MgNi2Ga in P4/mmm by PBEsol => bulk modulus 121 GPa
CdAt<sub>3</sub> in C2, No. 5 by r²SCAN => bulk modulus 6 GPa
In<sub>2</sub>Ga<sub>2</sub>AsP<sub>2</sub>Sb in P2, No. 3, +2% biaxial strain in the (100) plane by r²SCAN => volume 26 Å³ per atom
Mg4TaNbN6 in Cm by PET-MAD-S 1.6 (machine-learned potential) => elastic Debye temperature 462.6 K
Rh2O3(II)-type gallium sesquioxide by DSH => computed smallest direct gap 5.645 eV; vs experimental value: Ga2O3 (β, C2/m): smallest direct gap = 4.9 eV (ARPES)
Y<sub>2</sub>In<sub>2</sub>Se<sub>5</sub>S in Cm, No. 8, -3% uniaxial strain along [001] by PET-OMat-S+D3(BJ) (machine-learned potential) => energy relative to the unstrained cell 3.810 meV/atom, uniaxial stress, positive in tension -1.469 GPa
La2MnCoSi6 in Amm2, -2.25% biaxial strain in the (001) plane, other dimensions held by MGGAC => density of states within about 0.2 eV of the Fermi level 0.405 states/eV per atom
In<sub>3</sub>GaSe<sub>4</sub> in R3m, No. 160 by LDA => computed band gap 0.2 eV
rubidium potassium thallium iodide RbK2TlI4 in P2/m by PBEsol (remark: doubtful) => electron effective mass 0.49 electron masses
RbClF<sub>6</sub> in R-3m, No. 166, on the lattice of RbBrF6 by PBEsol => computed smallest direct gap 3.492 eV
CdMgS<sub>2</sub> in Pmn2<sub>1</sub>, No. 31, -2.4% uniaxial strain along [001] by PBEsol => lowest optical phonon at the zone centre (negative if imaginary) 51.01 cm⁻¹, mean electronic relative permittivity 5.061, long-wavelength refractive index (mean over directions) 2.250
Pt<sub>5</sub>PdSi<sub>3</sub> in Amm2, No. 38 by PET-OMat-S (machine-learned potential) => volume 15 Å³ per atom
Nb<sub>4</sub>CuGaC<sub>2</sub> in P-6m2, No. 187 by HSE06 (remark: doubtful: it includes the strain energy of another functional's geometry) => formation energy -0.5 eV per atom
CaCu2GaAl in I-4m2 by PET-OMAD-S (machine-learned potential) => bulk modulus 74 GPa
TiSrP2O8 in C2/m by BLYP+U => computed smallest direct gap 3.042 eV
IrCu<sub>3</sub> in Pm-3m, No. 221 by SevenNet-0 (machine-learned potential) => longitudinal speed of sound in a polycrystal 4.644 km/s, transverse speed of sound in a polycrystal 2.213 km/s, elastic Debye temperature 318.9 K
MgInI2Cl in P4/mmm by TPSSh => volume 33 Å³ per atom
Sn<sub>2</sub>TaNbO<sub>7</sub> in Cm, No. 8, +1% uniaxial strain along [001] by PBEsol (remark: without LO-TO splitting) => highest zone-center phonon 813 cm⁻¹
Al2AsSb in R3m, +3% uniaxial strain along [0001] by PBEsol on HSE06 bands + SOC => electron mobility at 300 K (mean over directions) 3343 cm²/(V s), electron mobility at 300 K (along the stress) 3202 cm²/(V s), electron mobility at 300 K (across the stress, on average) 3413 cm²/(V s), hole mobility at 300 K (mean over directions) 610.7 cm²/(V s), hole mobility at 300 K (along the stress) 108.7 cm²/(V s), hole mobility at 300 K (across the stress, on average) 861.6 cm²/(V s)
3R-niobium(IV) selenide in R3m, No. 160 by HSE06+D3(BJ) => volume 20 Å³ per atom; vs experimental value: volume = 21.62 Å³/atom (diffraction)
LiScI4 in P2/m by rVV10 (remark: doubtful) => hole mass (harmonic mean over directions) 0.682 m_e
Ti<sub>2</sub>PtIrCu<sub>2</sub>Al<sub>2</sub> in P-4m2, No. 115 by HSE06 (remark: doubtful: it includes the strain energy of another functional's geometry) => formation energy -0.8 eV per atom
ilmenite-type lithium metaniobate by PBEsol => computed band gap 4.0 eV; vs experimental value: LiNbO3 (R3c): optical gap = 3.85 eV (optical absorption)
Hf<sub>3</sub>Ti<sub>2</sub>In in Cmmm, No. 65, at 6 GPa by HSE06 => density of states within about 0.2 eV of the Fermi level 0.732 states/eV per atom